Simulation summary

Q: What does rigid-ion Morse (force field) give for anatase-type ZrO2 in I41/amd?
A: The volume is 14 Å³ per atom.
When ZrO2 (P21/c) is measured, the volume is 11.74 Å³/atom (diffraction).

Q: What does DFT-PBEsol give for Ga₂AlNAs₂ in I4̄m2 (+2% (001) biaxial strain)?
A: The volume is 19 Å³ per atom.

Q: What does MS2 give for InScN2 in P-4m2 (on the lattice of InGaN2)?
A: The hole mass (harmonic mean over directions) is 0.971 m_e.

Q: What does DFT (LDA) give for D022 NbAl₃ (at a pressure of 5 GPa)?
A: The density of states within about 0.2 eV of the Fermi level is 0.128 states/eV per atom.

Q: What does DFT-PBEsol give for the Co-Ag-Al compound CoAgAl₃ in P3m1 (at the lattice parameters of CoCuAl₃)?
A: The mean distance to the nearest neighbour is 2.387 Å and the mean distance from the Ag site to its 11 nearest neighbours is 2.607 Å.

Q: What does DFT-PBE give for InB₃P₄ in P4̄3m?
A: The energy of mixing from InP and BP in the F-43m structure is 434.6 meV/atom.

Task: estimate the DFT-PBEsol result for CaMg₇Ge₄ (calcium magnesium germanide) in P4̄3m.
Answer: mean electron effective mass 0.24 electron masses

Task: estimate the DFT-r2SCAN result for fcc Ir in Fm-3m (+3% biaxial strain in the (001) plane, other dimensions held).
Answer: resistivity from phonons at 300 K (in the basal plane) 6.834 μΩ cm, resistivity from phonons at 300 K (along c) 7.087 μΩ cm, electron-phonon coupling constant λ 0.551 and electrons' mean free path at 300 K 6.029 nm
When unstrained Ir (Fm-3m) is measured, the resistivity is 4.7 μΩ cm (polycrystal, 273 K, handbook value) and the resistivity is 5.3 μΩ cm (298 K, near room temperature). When unstrained Ir (fcc, Fm-3m) is measured, the electron–phonon coupling constant is 0.35.

Task: estimate the PBEsol+D3 result for NaCl-type NaBr.
Answer: volume 25 Å³ per atom
Experiment gives it a volume of 26.64 Å³/atom (diffraction).

Task: estimate the PET-MAD-S 1.6 (machine-learned potential) result for TiSiC2 in P3m1.
Answer: shear modulus (Hill average) 97.64 GPa, Young's modulus (Hill average) 249.6 GPa, elastic constant C11 354.4 GPa, elastic constant C12 128.9 GPa, elastic constant C13 125.6 GPa and elastic constant C33 246.3 GPa

Q: What does DFT-PBEsol give for B1 LaS (+2% (001) biaxial strain)?
A: The density of states within about 0.2 eV of the Fermi level is 0.587 states/eV per atom, the mean Fermi velocity is 6.751 10⁵ m/s, the Drude plasma energy (mean over directions) is 5.675 eV, the Drude plasma energy (in the basal plane) is 5.586 eV, the Drude plasma energy (along c) is 5.847 eV and the resistivity times mean free path, ρλ (mean over directions) is 11.35 10⁻¹⁶ Ω m².

Task: estimate the MACE-MPA-0 (machine-learned potential) result for TaWMoRh in F-43m.
Answer: volume 16 Å³ per atom

Q: What does DFT-PBEsol give for NbC (niobium carbide) in Fm3̄m (at the lattice parameters of VC)?
A: The calculated band gap is 0.0 eV.
In the lab, unstrained NbC (NaCl type, Fm-3m) shows a band gap of 0 eV (a metal, no gap).

Q: What does DFT-PBEsol give for C in Fd-3m (-2% biaxial strain in the (001) plane)?
A: The calculated band gap is 3.8 eV.
In the lab, unstrained C (diamond, Fd-3m) shows a band gap of 5.4 eV (0 K).

Q: What does r2SCAN+rVV10 give for Cs₂GeCl₆ in Fm3̄m?
A: The volume is 29 Å³ per atom.
Experimentally, it has a volume of 29.56 Å³/atom (diffraction).

Q: What does DFT-PBE give for Pt?
A: The density of states within about 0.4 eV of the Fermi level is 1.570 states/eV per atom.